Simulation summary

WC-type vanadium nitride by r²SCAN → 300 K resistivity of 8-nm-wide square nanowires from r2SCAN, corrected for spin-orbit interaction where applicable 86.0 uOhm cm, electron Drude lifetime τD at T = 300 K from r2SCAN, with spin–orbit correction if any 96.0 fs, phonon-limited resistivity at 77 K from the Ziman formula (r2SCAN, including any spin-orbit correction) 0.62 uOhm cm, r2SCAN plasma frequency 1.61 eV, temperature coefficient of the phonon-limited resistivity at 300 K (r2SCAN, with any spin-orbit correction) 0.579 % per K, maximum-to-minimum directional resistivity ratio from r2SCAN with any spin-orbit coupling correction 1.10; vs measured: VN (Fm-3m): plasma energy 6.4 eV (film, 300 nm, spectroscopic ellipsometry)
Sn3ZnNa2 [Cm] by r²SCAN → imaginary part of the interband dielectric function averaged over 800–2500 nm 21.9, average 700–1350 nm optical absorption per particle volume for a small spherical nanoparticle in water 3.9 μm² per μm³, average 400–700 nm optical absorption per particle volume for a small spherical nanoparticle in water 10.2 μm² per μm³
ordered Ba0.5Sr0.5MnO3 [P6_3/mmc] by r²SCAN+U → crystallographic density Dx 5.84 g/cm3, energy above the lowest-energy combination of other phases 29 meV/atom
ilmenite-type manganese metastannate by HSE06 (remark: with a line 81% as strong at 304 cm⁻¹) → HSE06 frequency of the most intense IR mode 443 cm⁻¹